DFT results

GGA-PBEsol gives Al1 Sb1 a compression modulus of 54 GPa. Measurements on it find a bulk modulus of 59.3 GPa (single crystal, 300 K).
GGA-PBE predicts that willemite-II Si3N4 in I-43d has an atomic volume of 9.8 A^3/atom. When Si3N4 (P63/m) is measured, the volume is 10.40 Å³/atom (295 K, diffraction).
LDA gives S4 Se1 Sn5 in Immm (ε_biax = -1% in the (001) plane) an atomic volume of 23.3 A^3/atom.
PET-OMat-S (machine-learned potential) gives Ti in Fm-3m an atomic volume of 17.2 A^3/atom. Experimentally, Ti (P63/mmc) has a volume of 17.66 Å³/atom (diffraction).
PW91 predicts that rock-salt HfN in Fm-3m has a density of states within about 0.2 eV of the Fermi energy of 0.312 states/eV per atom and an avg. Fermi velocity vF of 10.71 10⁵ m/s.
HSE06@PBE predicts that B1 In1 N2 in P-4m2 (+0.5% uniaxial deformation along [110]) has a calculated band gap of 1.78 eV.
SCAN predicts that Ge1 In1 Pd2 in C222 (at 5 GPa) has a density of states within about 0.2 eV of the Fermi energy of 0.458 states/eV per atom and an avg. Fermi velocity vF of 6.105 10⁵ m/s.
r2SCAN+rVV10 gives Co2 Hf1 V2 in I4/mmm (remark: doubtful: it includes the strain energy of another functional's geometry) a formation energy of 0.15 eV/atom.
GGA-PBEsol predicts that Al6 Eu1 Ru4 Y1 in P6/mmm (shear strain of +2.25% between the [1-100] and [0001] directions) has a density of states within about 0.4 eV of the Fermi energy of 1.073 states/eV per atom, a spin polarization P close to the Fermi level of 25.60 %, a highest spin moment of any atom of 6.423 Bohr magnetons, a total energy per atom referenced to zero strain of 1.906 meV/atom and a shear stress σs of 1.597 GPa.
GFN1-xTB (tight binding) predicts that zinc-blende BP in F-43m has an energy difference ΔE with respect to the wurtzite phase of -18.72 meV/atom.
PET-OMat-S (machine-learned potential) predicts that Al1 Ga1 Mn6 in Cmmm (remark: without LO-TO splitting) has a maximum zone-center phonon frequency (no LO-TO splitting) of 363 cm^-1.
GGA-PBEsol predicts that Li1 Mg1 O4 P1 in Pnma has a calculated smallest valence-to-conduction band gap at the same k-point of 5.533 eV.
PW91 gives Mg1 Na1 in Pmmn an atomic volume of 28.0 A^3/atom.
GGA-PBEsol predicts that Zr2CN in P4/mmm has a density of states within about 0.2 eV of the Fermi energy of 0.251 states/eV per atom and an avg. Fermi velocity vF of 8.020 10⁵ m/s.
GGA-PBE gives Ge1 Ni1 Pt1 Si1 in Pmc2_1 (shear strain of +0.75% between the [001] and [100] directions) a calculated band gap of 0.00 eV.
GGA-PBE predicts that Ge1 I4 Pb1 in C2/m has a mean distance between the I site and its first-shell neighbors of 3.583 Å.
GGA-PBE predicts that HfGe3Si2N8 in Pm has a CBM effective mass of 0.36 m0.
PET-OMat-S (machine-learned potential) predicts that Al1 Co1 Mo1 Ti1 in Pmmm (ε_biax = +3% in the (010) plane) has a minimum optical phonon frequency ω_min at the Γ point (imaginary modes negative) of 108.4 cm^-1.
GGA-PBEsol predicts that S1 Se7 Ta4 in Cm (remark: doubtful: it includes the strain energy of another functional's geometry) has a formation energy of -0.87 eV/atom.
GGA-PBE predicts that C6 La1 Ni12 in R-3m has a magnetic moment of 0.00 μB/atom.
GGA-PBEsol gives ilmenite CdSnO3 in R-3 an atomic volume of 13.1 A^3/atom.
GGA-PBE predicts that O1 Sc2 Se1 Te1 in R3m has a density of states within about 0.2 eV of the Fermi energy of 0.156 states/eV per atom.
SCAN predicts that Ba1 Fe2 O1 S2 in Pmmn has a magnetic moment of 1.33 μB/atom.
r²SCAN predicts that W2Ta2Ge3Si5 in Pm has a density of states within about 0.4 eV of the Fermi energy of 0.237 states/eV per atom.